First-principles data

Task: estimate the HSE06 result for Li2MgCdSb2 [P-4m2].
Answer: mean atomic volume 25 Å3/atom

When Hg3Te2Br2 (I213) is measured, the volume is 31.01 Å³/atom (diffraction).
Q: What does HSE06+D3 give for Hg3Te2Br2 [I213, No. 199]?
A: The mean atomic volume is 31 Å3/atom.

Q: What does HSE06 give for Cs2SnBi2 [Ibam, No. 72]?
A: The mean atomic volume is 51 Å3/atom.

Q: What does r2SCAN+D4 give for C4S4F6 [P-1]?
A: The mean atomic volume is 16 Å3/atom.